Simulation summary

copper(II) orthovanadate (space group P$\bar{1}$, #2) by r²SCAN → total magnetic moment per atom 0.23 μB/atom
Cu$_2$CrGaO$_4$ (space group C2/m, #12) by HSE06 → total magnetic moment per atom 0.00 μB/atom
Ir$_2$NiPt$_2$ (space group R$\bar{3}$m, #166) by r²SCAN → total magnetic moment per atom 0.25 μB/atom
Sc$_2$CrAuC (space group P4/mmm, #123), 4 GPa by r2SCAN+rVV10 → total magnetic moment per atom 0.47 μB/atom
copper metavanadate (space group P$\bar{1}$, #2), +1% uniaxial deformation along [001] by HSEsol → total magnetic moment per atom 0.11 μB/atom
FeIn (space group P6/mmm, #191) by PBEsol → total magnetic moment per atom 0.94 μB/atom
MgMnCo$_2$ (space group P4/mmm, #123) by HSE06 (remark: doubtful: it relaxed to a cell whose proportions differ from the given one's by over 8%) → total magnetic moment per atom 1.92 μB/atom
WV$_2$S$_2$Se$_4$ (space group Cm, #8) by PBEsol+SOC → total magnetic moment per atom 0.12 μB/atom
NiSiGe (space group F-43m), on the lattice of NiAlGe by LAK → total magnetic moment per atom 0.00 μB/atom
Ag4Co (space group I4/m) by r²SCAN → total magnetic moment per atom 0.39 μB/atom
Cs$_2$KMoBr$_3$F$_3$ (space group Fmm2, #42) by HSEsol → total magnetic moment per atom 0.30 μB/atom
CrRu2In (space group R-3m) by LDA (remark: not the ground state) → total magnetic moment per atom 0.00 μB/atom
FeNiP (space group P-62m), +5.4% shear strain between [11-20] and [0001] by LDA → total magnetic moment per atom 0.40 μB/atom
MnGaSn (space group I4mm, #107), (001) in-plane biaxial strain of +1.5% by LAK → total magnetic moment per atom 0.00 μB/atom
CrGa$_2$Se$_4$ (space group P$\bar{3}$m1, #164), in the unit cell of CrGa$_2$S$_4$ by HSE06 → total magnetic moment per atom 0.55 μB/atom
In2CrN3 (space group C2/m) by r²SCAN → total magnetic moment per atom 0.00 μB/atom
Pd$_3$RhCo$_6$ (space group Amm2, #38) by PBEsol → total magnetic moment per atom 1.22 μB/atom
Ti$_2$V$_3$CN$_4$ (space group P$\bar{6}$m2, #187) by rev-vdW-DF2 → total magnetic moment per atom 0.10 μB/atom
YMnPb (space group P6$_3$/mmc, #194), in the unit cell of ScMnPb by PBEsol → total magnetic moment per atom 0.89 μB/atom
Sc$_3$CoIn$_2$ (space group P4/mmm, #123), (110) biaxial strain, ε$_∥$ = +2.4%, ε$_⊥$ = 0 by BEEF-vdW → total magnetic moment per atom 0.07 μB/atom
AlCo$_3$Pt$_2$ (space group P2/m, #10) by AM05 → total magnetic moment per atom 0.71 μB/atom
CoO (space group P42/mmc), on the lattice of CrO by r²SCAN → total magnetic moment per atom 1.43 μB/atom
Mn$_3$ZnO$_4$ (space group P$\bar{4}$3m, #215) by LDA (remark: not the ground state) → total magnetic moment per atom 1.87 μB/atom
CrFeCoSn (space group F$\bar{4}$3m, #216) by r²SCAN (remark: doubtful: the cells may be in different spin or electronic states, so their differences needn't come from the stated change) → total magnetic moment per atom 0.61 μB/atom
γ′-tetracobalt nitride by r2SCAN+rVV10 → total magnetic moment per atom 1.35 μB/atom
Ni3In (space group P63/mmc) by LDA → total magnetic moment per atom 0.12 μB/atom
NaLaVO$_4$ (space group P4/nmm, #129), -1.5% uniaxial deformation along [001] by TM (remark: not the ground state) → total magnetic moment per atom 0.14 μB/atom
SrPdMnSiGe (space group C2, #5) by PBEsol+SOC → total magnetic moment per atom 0.59 μB/atom
L21 MnRh$_2$Sn by HSE06 → total magnetic moment per atom 1.28 μB/atom; vs expt.: saturation moment per atom 0.775 μB (Heusler, 5 K)
Ir$_3$WO$_8$ (space group Immm, #71) by PBEsol → total magnetic moment per atom 0.07 μB/atom
VNb$_2$Pt (space group P4$_2$/mmc, #131) by vdW-DF → total magnetic moment per atom 0.14 μB/atom
Cu2Sb-type manganese aluminum germanide (space group P4/nmm, #129), +2% uniaxial deformation along [001] by vdW-DF-cx → total magnetic moment per atom 0.72 μB/atom; vs expt.: MnAlGe (P4/nmm): net moment 0.567 μB/atom (extrapolated to 0 K, by magnetisation measurements, on a single crystal)